DFT results

## ZnIr₂B₂ (I4/mmm)
r2SCAN meta-GGA results
cell volume per atom: 11 A^3/atom
measured: volume = 11.08 Å³/atom (diffraction)

## zinc-blende beryllium polonide
r2SCAN meta-GGA results
cell volume per atom: 25 A^3/atom